Task: estimate the r2SCAN meta-GGA result for tetragonal Rb2Al2PbSn (#99).
Answer: unit-cell edge length a 4.682 Å, c-axis lattice parameter 9.024 Å, density ρ 4.623 g cm⁻³, ⟨dNN⟩ 3.113 Å, smallest first-neighbour distance of aluminum 2.856 Å and maximum first-shell Al–neighbour separation r_max 2.910 Å

Q: What does r2SCAN meta-GGA give for tetragonal CaCoGe (#129) (under an applied pressure of 3 GPa)?
A: The unit-cell edge length a is 3.999 Å, the c-axis lattice parameter is 6.707 Å, the density ρ is 5.316 g cm⁻³, the ⟨dNN⟩ is 2.560 Å, the smallest first-neighbour distance of germanium is 2.365 Å and the maximum first-shell Ge–neighbour separation r_max is 2.365 Å.

Q: What does r2SCAN+D3(BJ) give for GaSb3S3Te3 (Pm) (-1% uniaxial strain along [010])?
A: The unit-cell edge length a is 6.984 Å, the b-axis lattice constant is 3.898 Å, the c-axis lattice parameter is 10.34 Å, the density ρ is 5.541 g cm⁻³, the ⟨dNN⟩ is 2.683 Å and the smallest first-neighbour distance of tellurium is 2.674 Å.

Task: estimate the PBE+U result for orthorhombic KAg2MnO3 (#62).
Answer: unit-cell edge length a 6.733 Å, b-axis lattice constant 6.520 Å and c-axis lattice parameter 10.13 Å

Measurements on TiO2 (P21/c) find a density of 4.72 g/cm³ (akaogiite).
Task: estimate the HSE06 hybrid DFT result for baddeleyite-type titanium(IV) oxide (#14).
Answer: unit-cell edge length a 4.795 Å, b-axis lattice constant 4.854 Å, c-axis lattice parameter 5.023 Å, density ρ 4.606 g cm⁻³, ⟨dNN⟩ 1.900 Å and angle β between the conventional lattice vectors a and c 99.94 °

Experimentally, PbO2 (Pbcn) has a = 4.948, b = 5.951, c = 5.497 Å (diffraction, on the paper's own axes) and a density of 9.8 g/cm³ (α (columbite), X-ray).
Q: What does r2SCAN meta-GGA give for scrutinyite (plumbic oxide)?
A: The unit-cell edge length a is 5.057 Å, the b-axis lattice constant is 5.956 Å, the c-axis lattice parameter is 5.489 Å, the density ρ is 9.610 g cm⁻³, the ⟨dNN⟩ is 2.140 Å and the smallest first-neighbour distance of oxygen is 2.140 Å.

Q: What does r2SCAN meta-GGA give for tetragonal HfZrPt2AlBi (#82) (+1% axial strain in the [001] direction)?
A: The unit-cell edge length a is 6.326 Å, the c-axis lattice parameter is 12.79 Å, the density ρ is 11.63 g cm⁻³, the ⟨dNN⟩ is 2.672 Å, the smallest first-neighbour distance of bismuth is 2.817 Å and the maximum first-shell Bi–neighbour separation r_max is 3.262 Å.

Q: What does r2SCAN+D3(BJ) give for Hf2SnS5Te (P3m1) (+3% biaxial strain in the (0001) plane)?
A: The unit-cell edge length a is 3.794 Å, the c-axis lattice parameter is 17.89 Å, the density ρ is 5.688 g cm⁻³, the ⟨dNN⟩ is 2.610 Å, the smallest first-neighbour distance of sulfur is 2.532 Å and the maximum first-shell S–neighbour separation r_max is 2.609 Å.

Task: estimate the HSE06 hybrid DFT result for rhombohedral Y3ScO6 (#148) (+4.5% axial strain in the [0001] direction).
Answer: unit-cell edge length a 9.291 Å, c-axis lattice parameter 11.45 Å, density ρ 4.745 g cm⁻³, ⟨dNN⟩ 2.161 Å, smallest first-neighbour distance of oxygen 2.121 Å and maximum first-shell O–neighbour separation r_max 2.379 Å

Task: estimate the HSE06 hybrid DFT result for orthorhombic PbSnMgTe3 (#44) ((100) plane strained biaxially by +2%).
Answer: unit-cell edge length a 4.367 Å, b-axis lattice constant 6.470 Å, c-axis lattice parameter 13.56 Å, density ρ 6.351 g cm⁻³, ⟨dNN⟩ 3.051 Å and smallest first-neighbour distance of tin 3.072 Å

Q: What does r2SCAN meta-GGA give for rhombohedral Zr3TaC2N2 (#166)?
A: The unit-cell edge length a is 3.242 Å, the c-axis lattice parameter is 31.79 Å, the density ρ is 8.722 g cm⁻³, the ⟨dNN⟩ is 2.278 Å, the smallest first-neighbour distance of zirconium is 2.286 Å and the maximum first-shell Zr–neighbour separation r_max is 2.332 Å.

Q: What does r2SCAN meta-GGA give for MgCdAgInS4 (Cm)?
A: The unit-cell edge length a is 15.01 Å, the b-axis lattice constant is 4.097 Å, the c-axis lattice parameter is 7.109 Å, the density ρ is 4.172 g cm⁻³, the ⟨dNN⟩ is 2.458 Å and the angle β between the conventional lattice vectors a and c is 117.4 °.

Task: estimate the r2SCAN meta-GGA result for tetragonal Ti5Mo3 (#123) (-2.25% axial strain in the [001] direction).
Answer: unit-cell edge length a 3.248 Å, c-axis lattice parameter 12.25 Å, density ρ 6.772 g cm⁻³, ⟨dNN⟩ 2.685 Å, smallest first-neighbour distance of titanium 2.648 Å and maximum first-shell Ti–neighbour separation r_max 3.248 Å

Q: What does r2SCAN meta-GGA give for tetragonal Nb2RuPt3Si4 (#115) (under an applied pressure of 15 GPa)?
A: The unit-cell edge length a is 3.738 Å, the c-axis lattice parameter is 10.38 Å, the density ρ is 11.27 g cm⁻³, the ⟨dNN⟩ is 2.412 Å and the average of the 12 shortest interatomic distances from the Nb site is 2.906 Å.

Q: What does r2SCAN meta-GGA give for monoclinic AgCu2S2O10 (#12) (-1% axial strain in the [010] direction)?
A: The unit-cell edge length a is 7.446 Å, the b-axis lattice constant is 6.475 Å, the c-axis lattice parameter is 8.097 Å, the density ρ is 4.260 g cm⁻³, the ⟨dNN⟩ is 1.566 Å and the smallest first-neighbour distance of sulfur is 1.455 Å.

Q: What does HSE06 hybrid DFT give for orthorhombic Pb3SnSeTe2S (#25) ((001) plane strained biaxially by +0.8%)?
A: The unit-cell edge length a is 4.435 Å, the b-axis lattice constant is 6.366 Å, the c-axis lattice parameter is 8.824 Å, the density ρ is 7.375 g cm⁻³, the ⟨dNN⟩ is 3.046 Å and the smallest first-neighbour distance of selenium is 2.944 Å.

Task: estimate the r2SCAN+D3(BJ) result for trigonal HfZr3Se6Te2 (#156) (under an applied pressure of 3 GPa).
Answer: unit-cell edge length a 3.759 Å, c-axis lattice parameter 24.30 Å, density ρ 6.596 g cm⁻³, ⟨dNN⟩ 2.695 Å, smallest first-neighbour distance of zirconium 2.646 Å and maximum first-shell Zr–neighbour separation r_max 2.878 Å

Task: estimate the DFT (PBEsol) result for TeSe3O (P1) (at 2 GPa).
Answer: unit-cell edge length a 3.996 Å, b-axis lattice constant 6.086 Å, c-axis lattice parameter 9.406 Å, density ρ 5.731 g cm⁻³, ⟨dNN⟩ 2.260 Å and smallest first-neighbour distance of oxygen 2.006 Å

Q: What does DFT (PBEsol) give for monoclinic CoNi5 (#12) ((001) plane strained biaxially by +1%)?
A: The unit-cell edge length a is 4.283 Å, the b-axis lattice constant is 7.412 Å, the c-axis lattice parameter is 4.224 Å, the density ρ is 9.278 g cm⁻³, the ⟨dNN⟩ is 2.444 Å and the smallest first-neighbour distance of nickel is 2.443 Å.

Task: estimate the r2SCAN meta-GGA result for monoclinic MgCd2Hg2Te5 (#8).
Answer: unit-cell edge length a 15.34 Å, b-axis lattice constant 4.641 Å, c-axis lattice parameter 11.33 Å, density ρ 6.099 g cm⁻³, ⟨dNN⟩ 2.823 Å and angle β between the conventional lattice vectors a and c 119.6 °

Q: What does DFT (PBEsol) give for MnFeCoNi (R3m)?
A: The unit-cell edge length a is 2.438 Å, the c-axis lattice parameter is 24.15 Å, the density ρ is 9.154 g cm⁻³, the ⟨dNN⟩ is 2.417 Å, the smallest first-neighbour distance of iron is 2.438 Å and the maximum first-shell Fe–neighbour separation r_max is 2.485 Å.

Q: What does r2SCAN meta-GGA give for trigonal AuNi2InSn4 (#164) ((11-20) plane strained biaxially by +0.5%)?
A: The unit-cell edge length a is 4.250 Å, the c-axis lattice parameter is 10.68 Å, the density ρ is 9.026 g cm⁻³, the ⟨dNN⟩ is 2.645 Å, the smallest first-neighbour distance of indium is 2.680 Å and the maximum first-shell In–neighbour separation r_max is 2.680 Å.

Task: estimate the r2SCAN meta-GGA result for rhombohedral CrZnO2 (#166).
Answer: unit-cell edge length a 2.937 Å, c-axis lattice parameter 18.39 Å, density ρ 5.419 g cm⁻³ and ⟨dNN⟩ 1.996 Å

Task: estimate the r2SCAN+rVV10 result for InSnCrCl6 (P3).
Answer: unit-cell edge length a 6.743 Å, c-axis lattice parameter 5.635 Å, density ρ 3.729 g cm⁻³, ⟨dNN⟩ 2.474 Å, smallest first-neighbour distance of tin 2.702 Å and maximum first-shell Sn–neighbour separation r_max 3.129 Å

Task: estimate the r2SCAN meta-GGA result for orthorhombic NbRu2Co (#25).
Answer: unit-cell edge length a 3.790 Å, b-axis lattice constant 3.814 Å, c-axis lattice parameter 7.539 Å, density ρ 10.79 g cm⁻³ and ⟨dNN⟩ 2.638 Å

Task: estimate the HSE06 hybrid DFT result for tetragonal Ca4Zr3O10 (#139).
Answer: unit-cell edge length a 4.103 Å, c-axis lattice parameter 28.33 Å, density ρ 4.135 g cm⁻³, ⟨dNN⟩ 2.159 Å, smallest first-neighbour distance of oxygen 2.038 Å and maximum first-shell O–neighbour separation r_max 2.182 Å

Task: estimate the HSE06+D3 result for triclinic Na2H16SO12 (#2) ((001) plane strained biaxially by +0.75%).
Answer: unit-cell edge length a 7.938 Å, b-axis lattice constant 8.130 Å, c-axis lattice parameter 8.164 Å, density ρ 1.814 g cm⁻³, ⟨dNN⟩ 1.145 Å and smallest first-neighbour distance of sodium 2.336 Å

As measured, CaCl2 (Pnnm) has a = 6.24, c = 4.2 Å (on the paper's own axes) and a density of 2.15 g/cm³ (hydrophilite).
Task: estimate the DFT (PBEsol) result for orthorhombic calcium dichloride (#58).
Answer: unit-cell edge length a 6.188 Å, b-axis lattice constant 6.417 Å, c-axis lattice parameter 4.127 Å, density ρ 2.249 g cm⁻³ and ⟨dNN⟩ 2.720 Å

Task: estimate the r2SCAN+D3(BJ) result for trigonal Ga3AlSe3S (#156).
Answer: unit-cell edge length a 3.707 Å, c-axis lattice parameter 31.97 Å, density ρ 4.410 g cm⁻³, ⟨dNN⟩ 2.419 Å, smallest first-neighbour distance of gallium 2.366 Å and maximum first-shell Ga–neighbour separation r_max 2.489 Å

Task: estimate the r2SCAN+D3(BJ) result for rhombohedral AlGaPbBr6 (#146) (-0.5% axial strain in the [11-20] direction).
Answer: unit-cell edge length a 6.850 Å, c-axis lattice parameter 22.27 Å, density ρ 4.327 g cm⁻³, ⟨dNN⟩ 2.448 Å, smallest first-neighbour distance of aluminum 2.324 Å and maximum first-shell Al–neighbour separation r_max 2.435 Å

Task: estimate the r2SCAN+rVV10 result for trigonal SnHfMoS6 (#156) (under an applied pressure of 4 GPa).
Answer: unit-cell edge length a 3.478 Å, c-axis lattice parameter 16.62 Å, density ρ 5.582 g cm⁻³, ⟨dNN⟩ 2.489 Å, smallest first-neighbour distance of hafnium 2.500 Å and maximum first-shell Hf–neighbour separation r_max 2.502 Å

Q: What does r2SCAN meta-GGA give for Hf4RhCu (Cmmm)?
A: The unit-cell edge length a is 4.549 Å, the b-axis lattice constant is 10.70 Å, the c-axis lattice parameter is 4.552 Å, the density ρ is 13.20 g cm⁻³ and the ⟨dNN⟩ is 2.815 Å.